Computed values

Compound	Symmetry	Case	measured	Method	Remark	Result
ordered SrZr₀.₅Ti₀.₅O₃	No. 123	P4/mmm order with 33% unlike pairs	-	PBE0	-	calculated band gap 4.11 eV
Co₆MoAl	No. 187	-1.6% biaxial strain in the (11-20) plane	-	GGA-PBE	doubtful	energy relative to the unstrained cell 6.839 meV/atom
indium(I) iodide	No. 63	+1.6% uniaxial strain along [010]	-	PET-OMat-S+D3(BJ) (machine-learned potential)	-	energy relative to the unstrained cell 0.828 meV/atom; uniaxial stress, positive in tension 0.446 GPa
AgCo	No. 156	-1.5% biaxial strain in the (0001) plane, other dimensions held	-	EAM (force field)	-	energy relative to the unstrained cell 6.985 meV/atom; mean in-plane stress, positive in tension -5.411 GPa
WNbCAs	No. 51	-	-	r²SCAN	-	density of states within about 0.2 eV of the Fermi level 0.505 states/eV per atom
TaIr₂RuO₈	No. 35	-	-	LAK	-	density of states within about 0.4 eV of the Fermi level 0.266 states/eV per atom; spin polarisation near the Fermi level 12.34 %; largest spin moment on one atom 1.142 μB
Ta₃CN₂	No. 38	-	-	rev-vdW-DF2	-	calculated band gap 0.00 eV
H₂CdO₂	No. 164	-1.6% biaxial strain in the (0001) plane	H2CdO2 (P-3m1): band gap 4.45 eV (nanostructure, 40 nm, optical absorption)	GW (G0W0@PBE)	-	calculated band gap 3.38 eV